DFT results

When Ti$_{3}$SeO$_{5}$ in P31m, trigonal is calculated with GFN1-xTB (tight binding) (remark: doubtful: it relaxed to a cell whose proportions differ from the given one's by over 8%), the average volume per atom is 12 Å³/atom.
When AlPd$_{2}$Y in P6$_{3}$/mmc, hexagonal (pressure: 3 GPa) is calculated with OFR2, the average volume per atom is 18 Å³/atom.
When ordered In$_{0.75}$Ga$_{0.25}$P in P3m1, trigonal is calculated with HSE06, the average volume per atom is 24 Å³/atom.
When Sr2OTe in P4/nmm is calculated with r²SCAN, the average volume per atom is 27 Å³/atom.
We ran LDA on AlB2-type YB2 in P6/mmm and found that its average volume per atom is 12 Å³/atom. As measured, it has a volume of 11.98 Å³/atom (diffraction).
When Co$_{4}$Nb$_{3}$TaLa$_{2}$ in C222, orthorhombic is calculated with SG4, the average volume per atom is 18 Å³/atom.
When ZnNiPdCa$_{2}$ in Imm2, orthorhombic (ε$_{biax}$ = +1.5% in the (001) plane) is calculated with HSE06, the average volume per atom is 21 Å³/atom.
When Sc$_{3}$LuLa$_{4}$O$_{12}$ in P$\bar{1}$, triclinic is calculated with PBEsol, the average volume per atom is 13 Å³/atom.